## MnGeO3 (R3c)
rigid-ion Morse (force field) results
remark: not the ground state; doubtful
bulk modulus: 211 GPa

## KH2PO3S (Cm), +3% biaxial strain in the (100) plane, other dimensions held
PBE results
remark: doubtful
hole mass (harmonic mean over directions): 8.568 m_e

## ScSb3Se3Te3 (R3m)
PBE+D3(BJ) results
volume: 28.0 Å³/atom

## TaBiTe4 (P-6m2), uniaxial strain ε = -2.25% along [11-20]
LDA results
density of states within about 0.2 eV of the Fermi level: 0.867 states/eV per atom

## W2MoGeSi5 (Cm)
PET-OMAD-S (machine-learned potential) results
formation energy: -0.42 eV/atom

## SnHf2GeO8 (Cmmm), +1.5% (010) biaxial strain
r2SCAN results
volume: 11.9 Å³/atom

## Ni2Co4MoTa (Amm2), +0.8% (010) biaxial strain
LDA results
lattice constant a: 4.082 Å
lattice constant b: 5.061 Å
lattice constant c: 8.701 Å
density: 11.64 g/cm³
mean distance to the nearest neighbour: 2.440 Å
shortest distance from Ni to its first shell of neighbours: 2.410 Å

## ZnO (P42/mnm)
PBE results
volume: 12.9 Å³/atom
experiment: ZnO (P63mc): volume 11.90 Å³/atom (293 K, diffraction)

## MnMg4O5 (R-3m), +1.6% strain along [0001], no Poisson relaxation
PBE+U results
net magnetic moment: 0.50 μB/atom

## YGaAl2N4 (P-42m), on the lattice of ScGaAl2N4
PET-OMAD-S+D3(BJ) (machine-learned potential) results
lowest optical phonon at the zone centre (negative if imaginary): 139.8 cm⁻¹

## ZnCdSSe (P3m1), uniaxial strain ε = -1.2% along [0001]
HSE06@PBE results
calculated band gap: 2.35 eV
experiment: Cd0.5Zn0.5S0.5Se0.5 (wurtzite, P63mc): band gap 2.43 eV (film, 300 K, optical transmission)

## SnGeSi2O8 (Cmmm)
PBE results
calculated band gap: 2.17 eV

## ordered CdS0.25Se0.75 (R3m)
HSEsol results
calculated band gap: 1.44 eV

## SnHgLu (F-43m)
PBE results
formation energy: -0.21 eV/atom

## ordered Sn0.25Si0.25Ge0.5 (Cm)
LDA results
remark: doubtful: the gap is so narrow that the bands may be crossed or inverted
calculated smallest direct gap: 0.026 eV

## Pd4GeSi (P-6m2)
r2SCAN results
remark: doubtful: it includes the strain energy of another functional's geometry
formation energy: -0.42 eV/atom

## ZnPdMg4 (C2/m), uniaxial strain ε = -0.5% along [010]
LDA results
density of states within about 0.2 eV of the Fermi level: 0.286 states/eV per atom

## FeMn (Pm-3m)
PBE results
density: 8.285 g/cm³
mean distance to the nearest neighbour: 2.434 Å
lattice constant a: 2.811 Å
mean distance from the Fe site to its 8 nearest neighbours: 2.434 Å

## NiCoFe (P3m1), uniaxial strain ε = -2% along [0001]
LDA results
density of states within about 0.2 eV of the Fermi level: 1.666 states/eV per atom
mean Fermi velocity: 2.145 10⁵ m/s
spin polarisation near the Fermi level: -16.20 %
largest spin moment on one atom: 1.845 μB

## NaAlAsI (Fmmm), +0.5% biaxial strain in the (010) plane
PBE results
lattice constant a: 6.946 Å
lattice constant b: 11.06 Å
lattice constant c: 11.78 Å
density: 3.696 g/cm³
mean distance to the nearest neighbour: 2.775 Å
shortest distance from Na to its first shell of neighbours: 3.391 Å

## Ni6FeMn (Cmmm)
SevenNet-0 (machine-learned potential) results
formation energy: -0.04 eV/atom

## rocksalt InN, relaxed from Cmcm
PBE results
volume: 13.0 Å³/atom
experiment: InN (P63mc): volume 15.39 Å³/atom (diffraction)

## MgTeO4 (Cmcm)
PBEsol results
shear modulus (Hill average): 32.58 GPa
Young's modulus (Hill average): 81.87 GPa
Poisson's ratio (Hill average): 0.257
longitudinal speed of sound in a polycrystal: 4.698 km/s
transverse speed of sound in a polycrystal: 2.689 km/s
elastic Debye temperature: 375.8 K

## Ge7C (P3m1)
GFN1-xTB (tight binding) results
density of states within about 0.2 eV of the Fermi level: 0.132 states/eV per atom
elastic constant C11: 85.79 GPa
elastic constant C12: 119.2 GPa
elastic constant C13: 56.47 GPa
elastic constant C33: 157.9 GPa
elastic constant C44: 22.85 GPa